Computed values

CsVBr3 (P63/mmc), no spin / PBE0 / calculated band gap 0.0 eV
GeSb2SeTe3, 2D sheet / HSE06@PBE (remark: doubtful) / electron affinity (EA) 4.1 eV
HgZnSeTe (R3m), +2% uniaxial strain along [11-20], other dimensions held / GGA-PBE / mean distance to the closest neighbouring atom 2.596 Å / minimum first-shell coordination distance d_min of Te 2.697 Å / maximum distance from Te to its first-shell neighbors 2.858 Å
Fe4GaAlB4 (Cmmm), spins ferromagnetic / GGA-PBE / volume 9 Å3/atom
Zr3Nb3C4 (P3m1) / r²SCAN / N(E) within ~0.2 eV of EF 0.595 states/eV per atom
GaAlO3 (R-3), -0.75% biaxial strain in the (0001) plane / GGA-PBE / out-of-plane strain normal to (0001) 0.443 %
rutile-type SiO2, at 12 GPa / GW (G₀W₀@PBE) / calculated band gap 8.5 eV [experiment: SiO2 (P42/mnm) at ambient pressure: optical gap = 8.75 eV (single crystal, 290 K, optical absorption threshold)]
VSi5C6 (P-4m2), +0.75% uniaxial strain along [001] / PET-OMAD-S (machine-learned potential) / ΔE vs. the undeformed cell 0.513 meV per atom / axial stress under uniaxial loading (tensile positive) 2.045 GPa
B6N5P (Cm) / DFT-LDA / average electron effective mass 0.43 m₀
Zn3S2Se (I-4m2) / PBE+D4+U / lowest ω_opt(Γ) (< 0 if imaginary) 64.90 cm-1
wurtzite BP / HSEsol / calculated Eg (direct) 3.599 eV [experiment: BP (F-43m): smallest direct gap = 4.25 eV (film, photo- and electroreflectance)]
Nb2O5 (I4/mmm) / GGA-PBE (remark: doubtful) / direction-averaged hole mass mh (harmonic mean) 1.470 m₀
Na (Im-3m) / TPSS / volume 38 Å3/atom [experiment: volume = 39.49 Å³/atom (293 K, diffraction)]
MgSc2PbO6 (Imm2) / SevenNet-l3i5+D3(BJ) (machine-learned potential) / shear modulus (VRH average) 61.11 GPa / polycrystalline Young's modulus (Hill) 159.7 GPa / Poisson's ratio (Voigt–Reuss–Hill average) 0.306 / longitudinal sound speed in the polycrystalline material 6.222 km s⁻¹ / transverse elastic wave velocity in the polycrystal 3.287 km s⁻¹ / θD from elastic constants 474.5 K
InPS4 (I-4), +3% uniaxial strain along [001] / GGA-PBE / calculated Eg (direct) 2.434 eV [experiment: unstrained InPS4 (I-4): band gap = 3.44 eV]
TaNbCo6 (P-6m2) / SCAN (remark: doubtful: the k-mesh, or the interpolation on it, may be too coarse) / N(E) within ~0.2 eV of EF 0.779 states/eV per atom
FeCoPdAu (Pmmm) / GGA-PBE / magnetic moment per atom 1.3 μ_B/atom
Ba2SnTiO6 (Amm2) / PET-OMat-S (machine-learned potential) / volume 14 Å3/atom
W6Mo (Fmmm), +0.75% uniaxial strain along [010] / GGA-PBEsol / maximum distance from W to its first-shell neighbors 2.738 Å / strain averaged over the two transverse directions -0.206 %
Ag11CuSn4 (Pmm2), -2.4% biaxial strain in the (001) plane / PET-MAD-S 1.6 (machine-learned potential) / ΔE vs. the undeformed cell 6.547 meV per atom / average of the two in-plane principal stresses (tension taken as positive) -2.432 GPa
Ti2Sn2S7Se (P3m1), +2.4% uniaxial strain along [1-100], other dimensions held / PBE+D3(BJ) / mean distance to the closest neighbouring atom 2.498 Å / minimum first-shell coordination distance d_min of Ti 2.404 Å / maximum distance from Ti to its first-shell neighbors 2.663 Å
AlB3N4 (Imm2) / PET-MAD-S 1.6 (machine-learned potential) (remark: doubtful: it includes the strain energy of another functional's geometry) / E_f -1.0 eV atom⁻¹
Nb3AsP2 (Cm) / PET-MAD-S 1.6 (machine-learned potential) / K0 164 GPa
NbTi5C2N2 (C2), +2% biaxial strain in the (001) plane / GFN1-xTB (tight binding) / ΔE vs. the undeformed cell 8.969 meV per atom / average of the two in-plane principal stresses (tension taken as positive) 6.607 GPa